Simulation summary

formula, symmetry, system, functional, volume [Å^3/atom], lab value
Sr₂Ti₂Sb₂OF₂, I4/mmm, +0.5% equibiaxial strain in (001), RPBE, 21.0, -
IrWO₅, Amm2, -, PBEsol, 12.9, -
ordered InSe₀.₅S₀.₅, Pmn2₁, -, PBE, 27.4, -
ordered HgS₀.₅Se₀.₅, P1, -, PBEsol, 27.2, -
cotunnite hafnium dioxide, Pnma, -, MACE-MPA-0+D3(BJ) (machine-learned potential), 9.9, HfO2 (P21/c): volume 11.53 Å³/atom (diffraction)
WCu, P4/nmm, -, PBE, 14.4, -
ordered Hf₀.₅Zr₀.₅O₂, P4̄m2, +0.75% equibiaxial strain in (001), LDA, 10.8, -
In₃Ga₄N₇, R3m, -, PET-OMAD-S (machine-learned potential), 13.1, -
ZnGeTe₂, P4/mmm, -, PET-OMat-S (machine-learned potential), 25.5, -
chalcopyrite ZnGeP2, I-42d, -, PET-MAD-S 1.6 (machine-learned potential), 20.0, volume 20.05 Å³/atom (diffraction)
lanthanum nickel borocarbide, I4/mmm, -, PBE, 11.8, -
PbNdZnTaO6, F-43m, at 20 GPa, MACE-MPA-0 (machine-learned potential), 12.0, -
B3 lithium chloride, -, -, SevenNet-l3i5 (machine-learned potential), 21.2, LiCl (Fm-3m): volume 17.00 Å³/atom (diffraction)
Zn4SSe2Te, Fmm2, -, PET-OMat-S (machine-learned potential), 24.1, -
In₆P₃As₂Sb, P3m1, -, PW91, 29.5, -
Mg₃CdHgSSe₄, Pm, +2.4% equibiaxial strain in (001), PBEsol, 27.1, -
hcp magnesium metal, -, -, r2SCAN, 22.4, volume 23.24 Å³/atom (diffraction)
GeO2, P41212, at 6 GPa, LDA, 10.8, GeO2 (P42/mnm) at ambient pressure: volume 9.21 Å³/atom (diffraction)
Ti₃V₂Ge₃, P6₃/mcm, -, r2SCAN, 15.0, -
AlB₃P₄, P4̄3m, uniaxial strain ∥ [111]: +4.5%, GFN1-xTB (tight binding), 14.7, -
TiSn3O8, Immm, -4.5% uniaxial strain along [100], PBE, 11.9, -
Mn3CoCu2Al6, P4/mmm, at 5 GPa, PBEsol, 12.1, -
HfTaNbN₃, P2₁/m, uniaxial strain ∥ [100]: -2.4%, PBEsol, 10.7, -
TaC, R3m, -, PBEsol, 13.9, TaC (Fm-3m): volume 11.04 Å³/atom (diffraction)